As measured, SrO (Fm-3m) has a volume of 17.18 Å³/atom (diffraction). Calculations on SrO [P6_3/mmc] with PBE0 yield a volume of 17 Å³ per atom.